Formula; Symmetry; System; Method; Volume [Å³/atom]; measured
RbZnNiF6; Imma; -; PBE+U; 15.5; -
Ni2Cu2CdGe; P-6m2; -; PET-OMat-S (machine-learned potential); 13.4; -
Sc2O2Te; I4/mmm; -; PBE; 16.4; -
ordered RuGe0.25Si0.75; R3; -; SevenNet-l3i5 (machine-learned potential); 13.7; -
CuGaS2; Pmm2; -; PBEsol; 18.3; CuGaS2 (I-42d): volume 18.75 Å³/atom (diffraction)
tetragonal CsO2; -; -; SevenNet-l3i5 (machine-learned potential); 24.5; volume 24.55 Å³/atom (diffraction)
CaHfO2S; P4/mmm; at 3 GPa; LDA; 15.8; -
1T-NbSe2; P-3m1; -1% biaxial strain in the (0001) plane; rev-vdW-DF2; 21.7; unstrained NbSe2 (P-6m2): volume 22.24 Å³/atom (diffraction)
AuAg2In; P3m1; -; PBE; 19.4; -
LiICl2; R-3m; at 3 GPa; PBE+D3(BJ); 25.7; -
MgGeO3; Cm; -0.5% uniaxial strain along [100]; PET-OMat-S+D3(BJ) (machine-learned potential); 10.9; unstrained MgGeO3 (C2/c): volume 10.88 Å³/atom (293 K, diffraction)
La2Ir2Ga3Sb3; Cm; +2% biaxial strain in the (001) plane; PBE; 23.8; -
Ta2WMoS8; Cm; -; PBE+D3(BJ); 18.1; -
cubic TiS2; Fd-3m; -; PET-OMat-S (machine-learned potential); 19.8; TiS2 (C2/m): volume 39.12 Å³/atom (diffraction)
PtIrGeSi; Pmn21; +2% uniaxial strain along [010]; PBEsol; 15.2; -
FePtNi; Imm2; -; EAM (force field); 11.9; -
ordered CdSe0.5Te0.5; P-6m2; -; MACE-MPA-0 (machine-learned potential); 26.4; -
CrF2; P21/c; +2.4% biaxial strain in the (100) plane; CHGNet 0.3.0+D3(BJ) (machine-learned potential); 13.1; unstrained CrF2 (P21/c): volume 12.96 Å³/atom (diffraction)
Cs3YBr6; Fm-3m; at 3 GPa; r²SCAN; 40.3; -
Al3PAsSb; P3m1; -; PBE+D3; 24.3; -
Hf2Zr2NbC3N2; Imm2; -; PBEsol; 11.8; -
rock-salt ZnTe; Fm-3m; -; MACE-MPA-0 (machine-learned potential); 23.9; ZnTe (F-43m): volume 28.22 Å³/atom (diffraction)
NbW4; Fmmm; -; PET-OMat-S (machine-learned potential); 16.5; -
HfSe2; Fm-3m; -; SCAN; 22.9; -
CuO; P42/mmc; +2% uniaxial strain along [110]; PBE; 11.2; unstrained CuO (C2/c): volume 10.13 Å³/atom (diffraction)
Cu3VSeS3; R3m; +2.25% biaxial strain in the (0001) plane; SevenNet-l3i5 (machine-learned potential); 20.9; -
GeSi7C8; P3m1; -; MACE-MPA-0 (machine-learned potential); 10.8; -
Pb2TiNbO6; P4/mmm; -; MACE-MPA-0 (machine-learned potential); 13.3; -
NbSiC2; P63mc; -; PET-MAD-S 1.6 (machine-learned potential); 12.3; -
AlSb; F-43m; -; SCAN; 29.4; volume 28.86 Å³/atom (diffraction)
AuSbS2; P4mm; +2.4% uniaxial strain along [110]; revPBE+D3(BJ); 21.2; -
CrW3C2N2; Fmm2; -2.4% biaxial strain in the (001) plane; r²SCAN; 9.5; -